Mn3Ge (Pm-3m): theory against experiment

### Lattice constant a
| source | value | notes |
|---|---|---|
| GGA-PBE | 3.647 Å | calculated |
| GGA-PBEsol | 3.603 Å | calculated |
| experiment | 3.802 Å | powder, X-ray Rietveld refinement |